First-principles data

With HSE06 hybrid DFT, we obtain for tetragonal diplatinum silicide (I4/mmm) (+1% [110] uniaxial strain) a volume of 15.4 Å³ per atom. As measured, unstrained Pt2Si (I4/mmm) has a volume of 15.49 Å³/atom (diffraction). With HSE06 hybrid DFT, we obtain for tetragonal LiAuZn2Ge (I4mm) a volume of 17.7 Å³ per atom.